DFT results

Crystal & Space group & System & experimental value & Method & Calculated minimum direct band gap [eV] \\
\hline
S$_3$SeTi$_2$ & - & sheet, at the lattice parameters of Hf$_2$S$_3$Se & - & PW91 & 0.576 \\
wurtzite BeO & P63mc & +1.6% uniaxial strain along [0001] & unstrained BeO (wurtzite, P63mc): band gap 10.6 eV & HSE06@PBE & 9.362 \\
HfS$_8$Sn$_3$ & P2/m, monoclinic & biaxial ε$_∥$ = +1%, (001) plane & - & r2SCAN+rVV10 & 0.951 \\
FH$_2$La & P6/mmm, hexagonal & [11$\bar{2}$0] axis strained by +1.6%, remaining dimensions unchanged & - & HSE06@PBE & 3.192 \\
C$_7$Si$_6$Sn & R3m, rhombohedral & biaxial ε$_∥$ = +1%, (0001) plane & - & LDA & 2.405 \\
wurtzite BeTe & - & biaxial ε$_∥$ = -2.4%, (0001) plane & unstrained BeTe (F-43m): smallest direct gap 4.2 eV & GW (G0W0@LDA) & 4.042 \\
Al$_2$AsGaP$_2$ & Imm2, orthorhombic & under +1.5% shear between [001] and [100] & - & PBE0@PBE & 2.888 \\
H$_8$Li$_3$N$_4$Na & C2, monoclinic & at 3 GPa & - & HSE06 & 4.776 \\
CsRbPdBr5Cl & Imm2 & - & - & rSCAN & 0.811 \\
La$_2$LiNaO$_{12}$Ti$_4$ & P1, triclinic & - & - & HSE06 & 3.818 \\
cubic BaCl$_2$ & - & - & - & HSE06 & 6.843 \\
AlGa3N4 & P3m1 & - & AlGa3N4 (alloy, P63mc): band gap 3.95 eV (film, 106 nm, 300 K, spectroscopic ellipsometry) & HSE06@PBE & 3.655 \\